Calculations on PdPtGe2 (P4mm) (initialized in the P4mm phase) with AM05 yield a DOS at E_F of 0.160 states/eV per atom and an avg. Fermi velocity v_F of 9.475 10⁵ m/s.

Calculations on H2Mg2SiO5 (Imm2) ((001)-plane biaxial strain: -1%) with rev-vdW-DF2 yield a theoretical lowest direct band-gap energy E_dir of 4.608 eV.

With r²SCAN, we obtain for Sr2HgB2O6 (R-3m) (fixed Ba2HgB2O6 cell) (remark: doubtful) a direction-averaged hole mass m_h (harmonic mean) of 1.501 m_0.

In the lab, unstrained BAs (zinc blende, F-43m) shows a smallest direct gap of 4.12 eV (300 K, spectroscopic ellipsometry). Calculations on cubic BAs (applied [001]–[110] shear of +1.12%) with PBE0@PBE yield a theoretical lowest direct band-gap energy E_dir of 4.588 eV.

Calculations on CrBC (P-6m2) with PET-OMat-S (machine-learned potential) yield an atomic volume of 7.8 Å3/atom.

With PW91, we obtain for Ru3Co4Ni (Amm2) a magnetic moment of 0.70 μB per atom.

With PBEsol, we obtain for LiCaMg2 (P4/mmm) (remark: without LO-TO splitting) a highest Γ-point phonon frequency of 321 cm-1.

With r²SCAN, we obtain for a two-dimensional crystal of Ge a N(E) within ~0.2 eV of E_F of 0.100 states/eV per atom.